First-principles data

Q: What does DFT (PBEsol) give for a neutral Cd monovacancy (V(Cd)) (site 1 of 2) in CdZnS2 in Pmm2 (24-atom host supercell, chemical potentials taken from the elemental phases) (remark: doubtful)?
A: The formation energy E_f is 3.74 eV.

Task: estimate the DFT (PBEsol) result for a neutral Sr monovacancy (V(Sr)) in SrInSn4 in Immm (24-atom host supercell, chemical potentials taken from the elemental phases).
Answer: formation energy E_f 2.78 eV

Task: estimate the DFT (PBEsol) result for S at the O position (S(O)) in vanadium(IV) oxyfluoride (VOF2) in Pnn2 (substituted fraction x = 1/8).
Answer: cell spin magnetic moment 8 μ_B

Q: What does HSE03+SOC give for the (010) Cd4ZnS4Se surface in Imm2 (8.1 Å thick)?
A: The calculated direct gap Eg,dir is 2.281 eV.

Q: What does hybrid DFT (HSE06) give for the (010) NbVO5 surface in P21/m (3.7 Å thick)?
A: The calculated direct gap Eg,dir is 3.903 eV.

Task: estimate the r2SCAN+SOC result for the (001) Zr6NbRh5 surface in Immm (20.6 Å thick).
Answer: D(E) averaged from about 0.2 eV below to about 0.2 eV above EF 0.671 states/eV per atom

Q: What does r2SCAN+rVV10 give for the (001) Zr2Ti2C3 surface in C2/m (10.5 Å thick)?
A: The workfunction is 3.48 eV.

Q: What does DFT (PBEsol) give for Cu2SiTe3 in Fdd2?
A: The lattice constant a is 8.358 angstrom, the b-axis length is 24.99 angstrom, the cell length c is 11.71 angstrom, the density ρ is 5.843 g/cm^3, the average nearest-neighbor distance is 2.529 angstrom and the minimum interatomic distance is 2.518 angstrom.
Experiment gives Cu2SiTe3 (cubic) a density of 5.47 g/cm³ (possibly tetragonal).

Task: estimate the DFT (r2SCAN) result for cubic dimagnesium silicide.
Answer: volume 21.1 Å³ per atom
In the lab, Mg2Si (Fm-3m) shows a volume of 21.22 Å³/atom (diffraction).

Task: estimate the DFT (r2SCAN) result for Ni at the Si position (Ni(Si)) in iron disilicide (FeSi2) in P4/mmm (substituted fraction x = 1/16).
Answer: D(E) averaged from about 0.4 eV below to about 0.4 eV above EF 0.309 states/eV per atom

Task: estimate the r2SCAN+SOC result for the (110) TiNb4Mo5 surface in P4/mmm (9.0 Å thick).
Answer: D(E) averaged from about 0.2 eV below to about 0.2 eV above EF 0.940 states/eV per atom

Task: estimate the MACE-MPA-0 (machine-learned potential) result for the (001) Np2Se5 surface in P42/nmc (15.5 Å thick).
Answer: surface energy per unit area 0.40 J/m^2

Task: estimate the hybrid DFT (HSE06) result for Co4CuSe8 in F-43m.
Answer: D(E) averaged from about 0.4 eV below to about 0.4 eV above EF 0.316 states/eV per atom

Q: What does PBEsol+DMFT give for a neutral O monovacancy (v(O)) (site 2 of 4) in HfVSi2O7 in C2 (33-atom simulation cell)?
A: The max. long-lived d moment (PM state) is 2.952 μ_B and the largest equal-time local magnetic moment of any d shell is 3.012 μ_B.

Q: What does DFT (LDA) give for Cd at the Al position (Cd(Al)) (8-fold site) in MnFe4Al3 in P4/mmm (substituted fraction x = 1/12) (remark: doubtful: it includes the strain energy of another functional's geometry)?
A: The substitutional energy is 3.68 eV.

Task: estimate the MS-B86bl result for tetragonal perovskite strontium zirconium trioxide.
Answer: E_form -3.22 eV atom⁻¹
In the lab, SrZrO3 (Pnma) shows a formation enthalpy of -422.6 kcal/mol (298 K).